According to GGA-PBEsol, ordered In$_{0.5}$Al$_{0.5}$P$_{0.25}$As$_{0.75}$ in Cm, #8 (on the lattice of Ga2Al2PAs3) has a theoretical band gap of 0.86 eV.

According to evGW@r2SCAN, stannite Cu$_{2}$CdSiTe$_{4}$ in I$\bar{4}$2m, #121 (+1.5% biaxial strain in the (001) plane, other dimensions held) has a theoretical band gap of 1.03 eV.

At the r²SCAN level, ordered Mg$_{0.5}$Zn$_{0.5}$O in R3m, #160 shows a theoretical band gap of 2.21 eV. As measured, Mg0.5Zn0.5O (alloy) has a band gap of 4.5 eV (film, metastable solid solution).

At the WC level, Ti$_{2}$Ni$_{3}$ in C2/m, #12 shows a theoretical band gap of 0.00 eV.

At the GGA-PBEsol level, Al$_{4}$N$_{2}$PAs in R3m, #160 shows a theoretical band gap of 0.00 eV.

According to SCAN+rVV10, aluminum antimonide in P4$_{2}$/mnm, #136 (-1.5% uniaxial strain along [110]) has a theoretical band gap of 0.85 eV. As measured, unstrained AlSb (phase not stated) has a band gap of 1.6 eV (indirect, conduction minimum at X).

At the HISS level, HfMoSi in P$\bar{6}$2m, #189 (on the lattice of TaMoSi) shows a theoretical band gap of 0.00 eV.

At the r2SCAN+rVV10 level, CsKMgSe$_{2}$ in I$\bar{4}$m2, #119 shows a theoretical band gap of 2.02 eV.

According to HSE, ordered Nb$_{0.875}$Ta$_{0.125}$ in I4/mmm, #139 has a theoretical band gap of 0.00 eV.

According to HSE, VHf$_{2}$NbC$_{4}$ in Cmmm, #65 (on the lattice of VTa2NbC4) has a theoretical band gap of 0.00 eV.

According to HSE, TiZr$_{2}$Si$_{2}$ in P4/mbm, #127 (on the lattice of TiTa2Si2) has a theoretical band gap of 0.00 eV.

According to GGA-PBEsol, NbW2CN2 in Amm2 has a theoretical band gap of 0.00 eV.

According to GW (G0W0@HSE06), CsOsF6 in R-3 has a theoretical band gap of 6.59 eV.

At the HSE level, Ba$_{2}$Sr$_{2}$CuPdO$_{4}$Se$_{2}$ in I$\bar{4}$m2, #119 shows a theoretical band gap of 0.00 eV.

According to HSE, Mg4ZnS4Te in I-4 has a theoretical band gap of 3.71 eV.

According to DD-r2SCANH, Ga$_{4}$NP$_{2}$As in I$\bar{4}$2m, #121 has a theoretical band gap of 1.59 eV.

At the r²SCAN level, ScNi$_{5}$ in F$\bar{4}$3m, #216 (+1.6% biaxial strain in the (111) plane) shows a theoretical band gap of 0.00 eV.

At the HISS+SOC level, Ga$_{3}$AlN$_{3}$As in P3m1, #156 (+2.4% shear strain between [1-100] and [11-20]) shows a theoretical band gap of 0.00 eV.

According to TASK, MoP2 in C2/m has a theoretical band gap of 0.00 eV. In experiments on MoP2 (orthorhombic Cmc21), the band gap is 0 eV (metallic, no gap).

At the vdW-DF2 level, Ge3In2S6 in R3m (on the lattice of Ge3Bi2S6) shows a theoretical band gap of 0.00 eV.

According to DFT-LDA, GaSeI in C2/m, #12 (on the lattice of AlSeI) has a theoretical band gap of 0.95 eV.

At the GGA-PBEsol level, Cu$_{3}$Zn in P4/mmm, #123 shows a theoretical band gap of 0.00 eV.

At the HSEsol level, ordered In$_{0.5}$Ga$_{0.5}$Te in P3m1, #156 (+2.4% biaxial strain in the (0001) plane, other dimensions held) shows a theoretical band gap of 0.45 eV.

According to r²SCAN, ordered InP$_{0.5}$As$_{0.5}$ in P3m1, #156 (-2.4% biaxial strain in the (0001) plane) has a theoretical band gap of 0.50 eV.

At the SCAN0 level, K$_{2}$BaSnI$_{6}$ in R3, #146 shows a theoretical band gap of 4.47 eV.

According to rMS-RPBEl, TiIrCo$_{2}$ in P4/mmm, #123 has a theoretical band gap of 0.00 eV.

According to HSE12s, scheelite-type LuVO4 in I41/a has a theoretical band gap of 4.75 eV. In experiments on LuVO4 (I41/amd), the band gap is 3.79 eV (normal-incidence reflectance maximum).

According to HSE, silica in P2$_{1}$/c, #14 (-0.75% biaxial strain in the (100) plane) has a theoretical band gap of 7.57 eV. In the lab, unstrained SiO2 (phase not stated) shows a band gap of 9.0 eV (indirect).

At the RS-DDH level, ordered HfSe$_{2}$I$_{1.5}$Br$_{0.5}$ in P1, #1 shows a theoretical band gap of 2.32 eV.

At the HSE level, Ti$_{6}$Nb$_{3}$NiPd$_{2}$ in Cmmm, #65 shows a theoretical band gap of 0.00 eV.

At the DD-r2SCANH level, rubidium hydrosulfide in Cmcm, #63 (at 3 GPa, started as Ama2) shows a theoretical band gap of 6.00 eV.

At the HSE level, GaAlN2 in R-3m (+0.75% uniaxial strain along [0001]) shows a theoretical band gap of 3.33 eV.